DFT results

PBE+D4 run on BaAl4 in I4/mmm, tetragonal, neutral Al_{i} center, supercell size: 25 atoms, chemical potential limit: Ba-rich (remark: doubtful: it includes the strain energy of another functional's geometry) finished: formation energy E_f = 3.0 eV
LDA run on InScGaAlO6 in R3, rhombohedral finished: average electron effective mass = 0.36 m_e
rev-vdW-DF2 run on WMoO6 in Pm, monoclinic, neutral W_{Mo} center, cell size N_atoms = 32 finished: average outward relaxation of the first-neighbor shell around the defect = 0.007 Å, maximum host-atom displacement = 0.030 Å
PBE run on HfTi3O8 in Pm, monoclinic, P_{O} center (site 5 of 8), substitution level 1/16 finished: total spin moment per cell = 1 Bohr magnetons, highest spin moment of any atom = 0.765 Bohr magnetons
HSEsol run on TiAsCl in P3m1, sheet, 3 layers (remark: doubtful) finished: ionization energy = 4.6 eV
LDA run on KSbSe2(001) surface in P2/c, monoclinic, 18.8 Å slab finished: ionization energy = 5.1 eV
BLYP run on La2MgIn9 in P-3m1, trigonal finished: electronic DOS in a window of about ±0.4 eV centered on the Fermi energy = 0.520 states/eV per atom
SevenNet-0 (machine-learned potential) run on alpha-CuInSe2(110) surface, 8.2 Å slab finished: surface energy per unit area = 0.3 J/m²
PBEsol run on WC-type NbN(11-20) surface, 7.3 Å slab finished: vacuum work function = 4.1 eV; vs experimental value: NbN (phase not stated): work function 3.92 eV
PBE run on PdNi2 in P-3m1, trigonal finished: ΔHf = 0.1 eV atom⁻¹
LDA run on w-BN(10-10) surface, 4.4 Å slab finished: electron affinity = 1.6 eV; vs experimental value: BN (cubic, F-43m): electron affinity -0.3 eV
MACE-MPA-0 (machine-learned potential) run on SbAs(11-20) surface in R3m, rhombohedral, 10.1 Å slab finished: surface energy per unit area = 0.5 J/m²
r2SCAN+rVV10 run on Sb2SeTe2 in R3m, sheet, 2 layers finished: calculated electronic band gap = 0.5 eV; vs experimental value: bulk Sb2SeTe2 (R-3m): band gap 0.34 eV (296 K, optical transmission)
r2SCAN run on Li2TaNbO6 in R3, rhombohedral finished: unit-cell parameter a = 5.134 Å, unit-cell edge length c = 13.85 Å, mass density = 6.048 g/cm^3, mean nearest-neighbor separation = 1.927 Å, average nearest-neighbor distance around Li (CN = 6) = 2.147 Å
PBE+D3(BJ) run on TaMoS4 in Cm, monoclinic, sheet, 1 ML finished: mean nearest-neighbor separation = 2.426 Å, out-of-plane distance between the outermost atoms = 3.131 Å, unit-cell parameter a = 3.246 Å, unit-cell parameter b = 5.626 Å
LDA run on TiP in P63/mmc, (11-20) surface, 6.9 Å film finished: vacuum work function = 4.6 eV
PBEsol run on Al2Se3 in Cc, (010) surface, 13.4 Å film finished: electron affinity = 4.1 eV
PBEsol run on Bi4Sb2Te9, sheet finished: ionization energy = 5.2 eV
PET-OMat-S+D3(BJ) (machine-learned potential) run on InBPSb in P3m1, trigonal finished: minimum optical phonon frequency ω_min at the Γ point (imaginary modes negative) = 63.51 cm⁻¹
PBE run on Pb2SeTe(110) surface in Pmc21, orthorhombic, 12.7 Å slab (remark: doubtful: it includes the strain energy of another functional's geometry) finished: surface energy per unit area = 0.1 J/m²
PBE run on zinc-blende GaN(110) surface, 9.5 Å slab finished: ionization energy = 5.8 eV; vs experimental value: GaN (P63mc): ionisation energy 7.5 eV (p-type; sum of electron affinity and band gap)
r2SCAN+rVV10 run on Nb2SSe3 in P3m1, trigonal (remark: doubtful) finished: electronic DOS in a window of about ±0.4 eV centered on the Fermi energy = 0.675 states/eV per atom
PBEsol run on EuRh2As2 in I4/mmm, tetragonal finished: ΔHf = -0.9 eV atom⁻¹
PBEsol run on TaW in Cmmm, Zr substituting for Ta, 1 in 16 finished: electronic DOS in a window of about ±0.4 eV centered on the Fermi energy = 0.770 states/eV per atom